DFT results

Pb2GeO6 (P321)
functional: r2SCAN
enthalpy of formation: -1.25 eV atom⁻¹

Cu2Ti3O7 (P21/c), (001) surface
functional: r2SCAN
adsorption energy for CO bound to a cationic metal or metalloid centre: -1.37 eV

Ti3Ru6AlSi2 (C2/m), (010)-oriented surface
functional: r2SCAN
E_surf: 2.61 J m-2

Sr2SbAs3O12 (C2/m), ion: Mn2+, site: Sr
functional: a hybrid's calculation of manganese's light (HSE06 ΔSCF on r²SCAN+U's structure, scaled to measurement)
Eem(Mn²⁺): 2.52 eV

beta-dialuminium titanium pentaoxide
functional: HSE06
enthalpy of formation: -3.16 eV atom⁻¹
lab value: formation enthalpy = -2625.5 kJ/mol (298 K)

Al2SbAs (Pmn2_1), (110)-oriented surface
functional: r²SCAN+rVV10
E_surf: 0.70 J m-2

ScZr3C3 (Cm)
functional: r²SCAN+rVV10
bulk modulus K: 163 GPa

Na2GaAlTe4 (I-42m)
functional: r²SCAN+rVV10
density: 4.75 g cm⁻³
signed distance to the hull of all other phases (positive above): 3 meV/atom
atomisation energy per atom: 3.13 eV atom⁻¹